Simulation summary

When BaO (space group P4/nmm) is calculated with r²SCAN, the computed band gap is 4.12 eV. Measurements on BaO (Fm-3m) find a band gap of 3.9 eV.

When Fe6Rh2Pt (space group P-3m1) is calculated with r²SCAN, the computed band gap is 0.00 eV.

We ran r2SCAN+rVV10 on NiAuTe (nickel gold telluride) (space group No. 11) and found that its computed band gap is 0.00 eV.

We ran HSE on Mg₂AsN₃ (space group No. 36) and found that its computed band gap is 4.10 eV.

When Al(PF₆)₃ (space group No. 155) is calculated with GW (G0W0 from r2SCAN), the computed band gap is 13.45 eV.

We ran r2SCAN+U on Gd₄MgMnCr₂O₁₂ (space group No. 2) and found that its computed band gap is 0.79 eV.

When SrAg2As2O7 (space group P1) is calculated with r²SCAN, the computed band gap is 1.82 eV.

When Fe₂GaAl₅ intermetallic (space group No. 65) (no spin) is calculated with r²SCAN, the computed band gap is 0.42 eV.

When CaBi(PO₄)Cl₂ (space group No. 2) is calculated with HSE, the computed band gap is 5.54 eV.

We ran r2SCAN+rVV10 on MgGe2Se5 (space group Cmcm) and found that its computed band gap is 0.86 eV.

When MgV2Se3 (space group P63/mcm) is calculated with HSE, the computed band gap is 3.00 eV.

We ran r2SCAN+rVV10 on Ba₂Sr₄PbBiON (space group No. 47) and found that its computed band gap is 0.00 eV.

When α-BeCl2 (space group Ibam) is calculated with optB86b-vdW, the computed band gap is 6.41 eV.

We ran GW (G0W0 from r2SCAN) on TmScS₃ (thulium scandium sulfide) (space group No. 161) (remark: 4f levels left out) and found that its computed band gap is 3.56 eV.

When Mn₃HTe₂Br (space group No. 17) is calculated with HSE, the computed band gap is 0.78 eV.

We ran r²SCAN on MnHf₂TaN₅ (manganese hafnium tantalum nitride) (space group No. 1) and found that its computed band gap is 1.15 eV.

We ran r2SCAN+rVV10 on In₅BiSe (indium bismuth selenide) (space group No. 11) and found that its computed band gap is 0.00 eV.

We ran HSE on Mg₃Si₉B₃₆C (space group No. 160) and found that its computed band gap is 1.64 eV.

We ran HSE on Ba₆Bi₂O₁₁ (barium bismuth oxide) (space group No. 1) and found that its computed band gap is 3.16 eV.

We ran r²SCAN on Li₂MoTe₃ (lithium molybdenum telluride) (space group No. 8) and found that its computed band gap is 0.00 eV.

We ran HSE on LaYMn₂As₂Te₂ (space group No. 25) and found that its computed band gap is 0.61 eV.

When Li3FeN2 (space group I-42d) is calculated with HSE, the computed band gap is 3.13 eV.

We ran r²SCAN on CrAl₂ intermetallic (space group No. 63) and found that its computed band gap is 0.00 eV.

We ran HSE on NdRu₂O₅ (neodymium ruthenium oxide) (space group No. 62) (remark: 4f levels left out) and found that its computed band gap is 1.18 eV.

When LiZn₂ScS₄ (lithium zinc scandium sulfide) (space group No. 156) is calculated with r2SCAN+rVV10, the computed band gap is 1.62 eV.

We ran r²SCAN on AgSbS₂ (space group No. 15) and found that its computed band gap is 0.71 eV. When AgSbS2 (miargyrite, monoclinic, Cc) is measured, the band gap is 1.72 eV (powder, diffuse reflectance spectroscopy).

We ran HSE on ZnInPTe (space group No. 156) and found that its computed band gap is 1.29 eV.

When MnRh₃Al₄ intermetallic (space group No. 229) is calculated with revTPSS, the computed band gap is 0.00 eV.

We ran HSE on KCoAs (potassium cobalt arsenide) (space group No. 129) and found that its computed band gap is 0.00 eV.

When MgCo₈Ru₃ intermetallic (space group No. 164) is calculated with r²SCAN, the computed band gap is 0.00 eV.

We ran HSE06 with spin-orbit coupling on AlSnTe (aluminum tin telluride) (space group No. 166) and found that its computed band gap is 0.09 eV.

When TlFeO₂ (thallium iron oxide) (space group No. 136) is calculated with r2SCAN+U, the computed band gap is 2.51 eV.